{"formula": "lanthanum scandium oxide", "sg": "P-6m2, No. 187", "xc": "PET-OMAD-S (machine-learned potential)", "remark": "without LO-TO splitting", "highest optical phonon frequency at Γ [1/cm]": 648}
{"formula": "wurtzite ZnS", "sg": "P63mc", "case": "+2.25% biaxial strain in the (0001) plane, other dimensions held", "xc": "LDA", "remark": "without LO-TO splitting", "highest optical phonon frequency at Γ [1/cm]": 332, "experiment": "unstrained ZnS (F-43m): highest zone-centre phonon = 278 cm⁻¹ (at 16 K, by Raman scattering)"}
{"formula": "SiC", "sg": "P-6m2", "xc": "PET-OMAD-S (machine-learned potential)", "remark": "without LO-TO splitting", "highest optical phonon frequency at Γ [1/cm]": 916, "experiment": "SiC (3-layer polytype, F-43m): highest zone-centre phonon = 795 cm⁻¹ (Raman)"}
{"formula": "Ti3InN", "sg": "Pm-3m, No. 221", "xc": "PET-OMAD-S (machine-learned potential)", "remark": "without LO-TO splitting", "highest optical phonon frequency at Γ [1/cm]": 609}
{"formula": "Ca3PCl3", "sg": "Pm-3m", "case": "-1.5% biaxial strain in the (001) plane", "xc": "PBEsol", "remark": "without LO-TO splitting", "highest optical phonon frequency at Γ [1/cm]": 302}
{"formula": "alpha-ditantalum carbide", "sg": "P-3m1, No. 164", "case": "at 3 GPa", "xc": "PBEsol", "remark": "without LO-TO splitting", "highest optical phonon frequency at Γ [1/cm]": 675}
{"formula": "zircon-type lutetium(III) phosphate", "sg": "I4_1/amd, No. 141", "case": "at 12 GPa", "xc": "PBEsol", "remark": "without LO-TO splitting", "highest optical phonon frequency at Γ [1/cm]": 1104, "experiment": "LuPO4 (I41/amd) at ambient pressure: highest zone-centre phonon = 1067 cm⁻¹ (295 K, micro-Raman)"}
{"formula": "TiSiC2", "sg": "P-4m2, No. 115", "xc": "PBEsol", "remark": "without LO-TO splitting", "highest optical phonon frequency at Γ [1/cm]": 760}
{"formula": "HfSiC2", "sg": "P3m1, No. 156", "xc": "PBEsol", "remark": "without LO-TO splitting", "highest optical phonon frequency at Γ [1/cm]": 781}
{"formula": "InGaN2", "sg": "P-4m2, No. 115", "xc": "PET-OMat-S (machine-learned potential)", "remark": "without LO-TO splitting", "highest optical phonon frequency at Γ [1/cm]": 589}
{"formula": "MgZnO2", "sg": "R3m", "case": "+1.5% biaxial strain in the (0001) plane", "xc": "PBEsol", "remark": "without LO-TO splitting", "highest optical phonon frequency at Γ [1/cm]": 532}
{"formula": "cassiterite (tin(IV) oxide)", "case": "started as rutile", "xc": "PBEsol", "remark": "without LO-TO splitting", "highest optical phonon frequency at Γ [1/cm]": 733, "experiment": "highest zone-centre phonon = 777 cm⁻¹ (rutile, single crystal, B2g mode)"}
{"formula": "hcp Ag", "sg": "P63/mmc", "case": "+1% uniaxial strain along [1-100]", "xc": "CHGNet 0.3.0 (machine-learned potential)", "remark": "without LO-TO splitting", "highest optical phonon frequency at Γ [1/cm]": 120}
{"formula": "fluorite-type scandium(II) hydride", "sg": "Fm-3m, No. 225", "xc": "PBEsol", "remark": "without LO-TO splitting", "highest optical phonon frequency at Γ [1/cm]": 1208}
{"formula": "Al2InN3", "sg": "P-3m1, No. 164", "case": "on the lattice of Sc2InN3", "xc": "PBEsol", "remark": "without LO-TO splitting", "highest optical phonon frequency at Γ [1/cm]": 555}
{"formula": "rock-salt YN", "sg": "Fm-3m", "xc": "PET-OMAD-S (machine-learned potential)", "remark": "without LO-TO splitting", "highest optical phonon frequency at Γ [1/cm]": 235}
{"formula": "Cd3SnTe4", "sg": "P4/mmm, No. 123", "xc": "PBEsol", "remark": "without LO-TO splitting", "highest optical phonon frequency at Γ [1/cm]": 129}
{"formula": "Ti2CuAl", "sg": "I4/mmm, No. 139", "xc": "MACE-MPA-0 (machine-learned potential)", "remark": "without LO-TO splitting", "highest optical phonon frequency at Γ [1/cm]": 322}
{"formula": "rock salt scandium monoantimonide", "xc": "PBEsol", "remark": "without LO-TO splitting", "highest optical phonon frequency at Γ [1/cm]": 222}
{"formula": "CaZn3O4", "sg": "P-43m", "xc": "PBE+D3(BJ)", "remark": "without LO-TO splitting", "highest optical phonon frequency at Γ [1/cm]": 514}
{"formula": "RuCoNiAl3", "sg": "P4mm, No. 99", "xc": "PBEsol", "remark": "without LO-TO splitting", "highest optical phonon frequency at Γ [1/cm]": 393}
{"formula": "Ca2ZnAs2", "sg": "I4/mmm, No. 139", "xc": "PBEsol", "remark": "without LO-TO splitting", "highest optical phonon frequency at Γ [1/cm]": 331}
{"formula": "WSiC2", "sg": "P-4m2, No. 115", "xc": "PET-OMAD-S (machine-learned potential)", "remark": "without LO-TO splitting", "highest optical phonon frequency at Γ [1/cm]": 798}
{"formula": "TiTaVC3", "sg": "I4mm, No. 107", "xc": "PBEsol", "remark": "without LO-TO splitting", "highest optical phonon frequency at Γ [1/cm]": 731}
{"formula": "hcp Re", "sg": "P63/mmc", "xc": "PBE", "remark": "without LO-TO splitting", "highest optical phonon frequency at Γ [1/cm]": 114}
{"formula": "ScGaAl2N4", "sg": "P-42m, No. 111", "case": "+2.4% biaxial strain in the (001) plane", "xc": "PW91", "remark": "without LO-TO splitting", "highest optical phonon frequency at Γ [1/cm]": 678}
{"formula": "Cs2NaInF6", "sg": "Fm-3m, No. 225", "xc": "PBEsol", "remark": "without LO-TO splitting", "highest optical phonon frequency at Γ [1/cm]": 472}
{"formula": "YPd2Sn", "sg": "Fm-3m", "xc": "PBEsol", "remark": "without LO-TO splitting", "highest optical phonon frequency at Γ [1/cm]": 175}
{"formula": "alpha-Ti", "sg": "P63/mmc", "xc": "PBE", "remark": "without LO-TO splitting", "highest optical phonon frequency at Γ [1/cm]": 184}
{"formula": "Ga3P2Sb", "sg": "I-4m2, No. 119", "xc": "PBEsol", "remark": "without LO-TO splitting", "highest optical phonon frequency at Γ [1/cm]": 343, "experiment": "Ga3P2Sb (alloy, F-43m): highest zone-centre phonon = 335 cm⁻¹ (film, Raman scattering)"}
{"formula": "CsCl-type RuSi", "sg": "Pm-3m", "case": "+1.5% uniaxial strain along [110]", "xc": "PBEsol", "remark": "without LO-TO splitting", "highest optical phonon frequency at Γ [1/cm]": 262}
{"formula": "B2NP", "sg": "Pmc21", "xc": "PBEsol", "remark": "without LO-TO splitting", "highest optical phonon frequency at Γ [1/cm]": 956}